Computed values

[r2SCAN+rVV10] Cs2KGaCl6 [Fm-3m]: formation energy = -2.0 eV per atom
[HSE06] orthorhombic calcium zinc oxysulfide [Pca2₁]: calculated band gap = 3.7 eV [observed: CaZnOS (P63mc): optical gap 4.5 eV (the peak of the host exciton's band, not its onset, at 10 K, by luminescence excitation spectroscopy, on a powder)]
[r2SCAN+rVV10 shifted to the HSE06 gap] orthorhombic NaH₃S [Pmc2₁]: refractive index at 589 nm (along a) = 1.53, refractive index at 589 nm (along b) = 1.59, refractive index at 589 nm (along c) = 1.56
[r2SCAN+U] monoclinic Co₃(PO₄)₂·H₂O [P2₁/c]: distance to the next valence band of its spin = 0.00 eV
[r2SCAN+rVV10] monoclinic Cu₂K₃CsP₂ [Pm]: electron mass (along b) = 0.24 m_e, electron mass (at 14° from a) = 0.63 m_e, electron mass (at 14° from the normal to the ab plane) = 0.77 m_e
[r2SCAN] orthorhombic SnRh₃LaB [Cmcm]: permittivity at 633 nm (ε1) = 4.0, permittivity at 633 nm (ε2) = 20
[r2SCAN] La6Ru2IrAu [R3]: unscreened plasma energy of free electrons = 2.15 eV, least unscreened plasma energy over polarisations = 2.02 eV, lowest plasmon = 10.48 eV, sunlight absorbed by an opaque piece = 45 %, daylight through a 10 nm film = 23 %, width of hyperbolic range = 0.00 eV
[r2SCAN] rhombohedral AlGaAg₆ [R-3]: electrons per atom (filled shells, Al 3p) = 2.6, band centre from the Fermi level (filled shells, Al 3p) = -3.14 eV